DFT results

| Crystal | Symmetry | Case | Theory | Remark | Result | experimental value |
|---|---|---|---|---|---|---|
| MgZrN2 | R-3m | (11-20) surface, 6.4 Å film | r2SCAN+rVV10 | doubtful: it includes the strain energy of another functional's geometry | surface energy 2.69 J/m² | - |
| Mg2SSe | P-4m2 | neutral Mg vacancy, 32-atom cell | GGA-PBEsol | - | calculated widest gap near the Fermi level 2.295 eV; calculated gap between filled and empty levels 0.000 eV | - |
| CoNiSi4 | P4/mmm | (101) surface plane, 12.3 Å film | GGA-PBEsol | - | density of states within about 0.2 eV of the Fermi level 0.261 states/eV per atom | - |
| alpha-alumina | R-3c | (0001) surface plane, 8.7 Å film | GGA-PBEsol | - | electron affinity 1.81 eV | Al2O3 (phase not stated): electron affinity = 1 eV |
| Cd3SeS2 | Imm2 | - | r²SCAN | - | hole mass (harmonic mean over directions) 0.325 m_e; highest zone-centre vibration of the computed cell 283.4 cm⁻¹; energy of mixing from CdSe and CdS in the F-43m structure 3.186 meV/atom | - |
| TaNbSe2Te2 | P-6m2 | point defect Al_{Nb}, 1 in 4 | SevenNet-0 (machine-learned potential) | doubtful: it includes the strain energy of another functional's geometry | substitution energy 1.40 eV | - |
| In2Ga2AlAs5 | R3m | (11-20) surface plane, 4.2 Å film | GGA-PBE | - | calculated smallest direct gap 1.754 eV | - |
| TiMoN | P3m1 | (11-20) surface plane, 7.5 Å film | PET-OMat-S (machine-learned potential) | - | surface energy 2.59 J/m² | - |
| Co3Cu2 | C2/m | (001) surface plane, 7.9 Å film | MEAM (force field) | - | surface energy 1.66 J/m² | - |
| wurtzite zinc telluride | P63mc | point defect V_{Zn}^{×}, under +1% of biaxial strain in the (0001) plane, 36-atom cell, Zn-rich | SevenNet-0 (machine-learned potential) | - | defect formation energy 1.61 eV | - |
| Pb2SSe | P4/mmm | (110) surface plane, 6.0 Å film | GGA-PBEsol | - | electron affinity 3.05 eV | - |
| LuNi4Sn | F-43m | - | GGA-PBE | - | lattice constant a 7.005 Å | a = 6.981 Å (diffraction) |
| CuInSTe | R3m | (11-20) surface plane, 4.2 Å film | rSCAN | - | electron affinity 3.91 eV | - |
| Cu3Si | - | (100) film, about 7 Å thick, with Au for the outermost Cu | GGA-PBEsol | - | mean distance to the nearest neighbour 2.496 Å; height between the outermost atoms 6.520 Å; distance from a replaced site to the nearest atom of the rest of the film 2.432 Å | - |
| HgZn3S2Se2 | Cm | - | WC | doubtful: it includes the strain energy of another functional's geometry | energy of formation -0.58 eV per atom | - |
| TiNbS4 | Cmmm | - | LDA | - | density of states within about 0.4 eV of the Fermi level 0.451 states/eV per atom | - |
| In3Al2NAs4 | Cm | point defect Pb_{Al} (site 2 of 2), 1 in 6 | LDA | doubtful: it includes the strain energy of another functional's geometry | substitution energy 1.83 eV | - |
| CaY2Te2Se2 | P2/m | point defect As_{Se}, 1 in 8 | MACE-MPA-0 (machine-learned potential) | - | substitution energy 2.04 eV | - |
| beta-Ge3N4 | P63/m | (0001) surface, 4.6 Å film | HSE06@PBE | - | ionization potential 6.92 eV | - |
| CoFe | Imma | (001) surface plane, 15.9 Å film | r²SCAN | - | density of states within about 0.2 eV of the Fermi level 0.514 states/eV per atom; spin polarisation near the Fermi level -52.16 %; largest spin moment on one atom 3.080 μB | - |
| In4SbAs3 | P-43m | - | GGA-PBE | - | lattice constant a 6.306 Å | - |
| ScAlO3 (scandium aluminate) | C2/m | - | GGA-PBE | - | energy of formation -3.25 eV per atom | - |
| rock-salt hafnium carbide | - | point defect H_{i}^{×}, 32-atom cell | rSCAN | - | density of states within about 0.4 eV of the Fermi level 0.123 states/eV per atom | - |
| Pt2CdZn | P4/mmm | (110) surface, 8.2 Å film | LDA | - | work function 4.57 eV | - |